First-principles data

[PET-OMat-S (machine-learned potential)] ordered MgS0.5Se0.5 [R-3m], +1.2% (11-20) biaxial strain: volume = 19.7 Å³/atom
[PET-OMat-S (machine-learned potential)] delta′-NbN [P63/mmc], P63/mmc before relaxation: bulk modulus = 324 GPa; vs observed: NbN (hexagonal epsilon-NbN, P63/mmc): bulk modulus = 360 GPa (powder, synchrotron XRD in diamond-anvil cell)
[MS2] MgGeN2 [P3m1], (0001) plane strained biaxially by -2.25%, remaining dimensions unchanged: energy relative to the unstrained cell = 15.60 meV/atom, mean in-plane stress, positive in tension = -9.138 GPa
[WC] Pd3Pt [Pm-3m], on the lattice of Fe3Pt: density of states within about 0.2 eV of the Fermi level = 1.585 states/eV per atom, mean Fermi velocity = 3.306 10⁵ m/s
[MACE-MPA-0 (machine-learned potential)] gallium telluride GaTe, two-dimensional structure, -1.2% equibiaxial in-plane strain (remark: without LO-TO splitting): top optical phonon = 243 cm-1
[LDA] lead mercury selenide PbHg4Se5 [I4/mmm], pressure: 3 GPa: density of states within about 0.2 eV of the Fermi level = 0.432 states/eV per atom
[PET-MAD-S 1.6 (machine-learned potential)] SnPb4C3Ge2 [P3m1]: energy of formation = 1.04 eV/atom
[PBEsol] intermetallic AgCu2Sn [Amm2], -1.5% (100) biaxial strain: lattice constant a = 4.442 Å, lattice constant b = 5.575 Å, lattice constant c = 9.801 Å, density = 9.678 g/cm³, mean distance to the nearest neighbour = 2.686 Å, shortest distance from Cu to its first shell of neighbours = 2.610 Å
[LDA] hcp Re [P63/mmc], pressure: 15 GPa: volume = 13.9 Å³/atom; vs observed: Re (P63/mmc) at ambient pressure: volume = 14.71 Å³/atom (diffraction)
[PBEsol] titanium chromium aluminum carbide TiCr3Al2C2 [P3m1]: volume = 11.4 Å³/atom
[PBEsol] ordered CdS0.5Te0.5 [Cm]: volume = 24.1 Å³/atom
[PBEsol] hexagonal Gd2O3 [P-3m1], -4.5% uniaxial strain along [1-100]: mean transverse strain = 2.163 %
[PBEsol] Ga4SbAs2P [P-42m]: volume = 23.4 Å³/atom
[AM05] YCrO3 [Pnma], spins ferromagnetic: calculated band gap = 0.87 eV
[PBE] intermetallic BiSn [Fm-3m] (remark: without LO-TO splitting): top optical phonon = 74 cm-1
[PBE] InP3 [R-3m] (remark: doubtful): density of states within about 0.2 eV of the Fermi level = 0.137 states/eV per atom
[PBE] Ni6TlAlN2 [P4/mmm], +2.25% biaxial strain in the (001) plane: density of states within about 0.2 eV of the Fermi level = 0.665 states/eV per atom, energy relative to the unstrained cell = 8.959 meV/atom, mean in-plane stress, positive in tension = 5.456 GPa
[PBEsol] CoAl [P213], +3.6% biaxial strain in the (111) plane: volume = 12.2 Å³/atom
[PBEsol] ordered W0.6Mo0.4N [Amm2], +1.6% (100) biaxial strain: density of states within about 0.2 eV of the Fermi level = 0.527 states/eV per atom, mean in-plane stress, positive in tension = 10.57 GPa
[PET-MAD-S 1.6 (machine-learned potential)] intermetallic La3Mg [Pm-3m]: elastic constant C11 = 11.90 GPa, elastic constant C12 = 33.06 GPa, elastic constant C44 = 8.79 GPa
[PBE+D3(BJ)] 2H-WSe2 [P63/mmc], at 1.5 GPa: volume = 19.3 Å³/atom; vs observed: WSe2 (P63/mmc) at ambient pressure: volume = 20.26 Å³/atom (diffraction)
[PBEsol] cubic perovskite PbZrO3 (remark: without LO-TO splitting): top optical phonon = 556 cm-1
[LDA] sodium carbide NaC12 [P6/mmm]: density of states within about 0.4 eV of the Fermi level = 0.132 states/eV per atom
[TPSS] magnesium zirconium nitride Mg4ZrN4 [P-43m] (remark: without LO-TO splitting): top optical phonon = 654 cm-1
[EAM (force field)] intermetallic WAg [Pm-3m], pressure: 8 GPa (remark: without LO-TO splitting): top optical phonon = 203 cm-1
[rigid-ion Morse (force field)] aluminum tin oxide Al2SnO5 [Cmcm], (001) plane strained biaxially by +1.6%, remaining dimensions unchanged: energy relative to the unstrained cell = 7.856 meV/atom, mean in-plane stress, positive in tension = 7.029 GPa
[PBE] yttrium chloride YCl3, two-dimensional structure, -1.5% equibiaxial in-plane strain: lowest optical phonon at the zone centre (negative if imaginary) = 56.17 cm⁻¹
[PBE] hexagonal diamond (C): shear modulus (Hill average) = 528.9 GPa, Young's modulus (Hill average) = 1125 GPa, elastic constant C11 = 1185 GPa, elastic constant C12 = 90.22 GPa, elastic constant C13 = 7.59 GPa; vs observed: C (diamond, Fd-3m): shear modulus = 511.1 GPa (single crystal, unrelaxed, resolved on {111}<110> slip system, from measured elastic constants), Young's modulus = 1000 GPa (type IIa)
[PBEsol+D3] Te-I (remark: doubtful): elastic constant C44 = 61.70 GPa, Poisson's ratio (Hill average) = 0.242, longitudinal speed of sound in a polycrystal = 3.664 km/s, transverse speed of sound in a polycrystal = 2.137 km/s, elastic Debye temperature = 223.1 K; vs observed: C44 = 30.94 GPa (trigonal, single crystal, 298 K), Poisson's ratio = 0.33 (hexagonal), longitudinal speed of sound = 2.61 km/s (hexagonal, 293 K), transverse speed of sound = 1.41 km/s (polycrystal, 98% dense, ultrasonic pulse-echo), Debye temperature = 152 K (compiled low-temperature limit)
[PBE] thallium palladium chloride Tl2PdCl4 [P4/mmm]: lowest optical phonon at the zone centre (negative if imaginary) = 25.34 cm⁻¹
[PBE+U] calcium manganese iridium oxide Ca7MnIr2O12 [R32]: net moment = 0.27 μB/atom
[PBE] ScNbO4 [Cmmm]: energy of formation = -3.17 eV/atom